compound & space group & functional & result & measured \\
\hline
CdZn3S4 & R3m & DFT (PBE) & volumetric mass density 4.196 g/cm³; mean nearest-neighbour distance 2.377 angstrom; lattice parameter a 3.927 angstrom; unit-cell parameter c 38.83 angstrom; average distance from the S site to its 4 nearest neighbors 2.415 angstrom & - \\
In2AlSb3 & Cc & DFT (PBEsol) & volumetric mass density 5.262 g/cm³; mean nearest-neighbour distance 2.720 angstrom; lattice parameter a 7.831 angstrom; b lattice parameter 13.57 angstrom; unit-cell parameter c 7.833 angstrom; lattice angle β of the conventional cell 109.4 deg & - \\
KBrF6 & R-3 & DFT (PBEsol) & volumetric mass density 3.196 g/cm³; mean nearest-neighbour distance 2.012 angstrom; lattice parameter a 7.566 angstrom; unit-cell parameter c 7.327 angstrom; average distance from the K site to its 12 nearest neighbors 2.929 angstrom & a = 7.445, c = 7.287 Å (K[AsF6] type, single crystal, 100 K, single-crystal XRD) \\
SrNbO3 & Imma & DFT (PBE) & volumetric mass density 5.688 g/cm³; mean nearest-neighbour distance 2.162 angstrom; lattice parameter a 5.732 angstrom; b lattice parameter 8.097 angstrom; unit-cell parameter c 5.750 angstrom; average distance from the Nb site to its 6 nearest neighbors 2.036 angstrom & - \\